Computed values

SnO (P213) | r²SCAN | volume: 18 Å³ per atom; vs lab value: SnO (P4/nmm): volume 17.46 Å³/atom (diffraction)
In3BN2SbP (Cm) | r²SCAN | volume: 19 Å³ per atom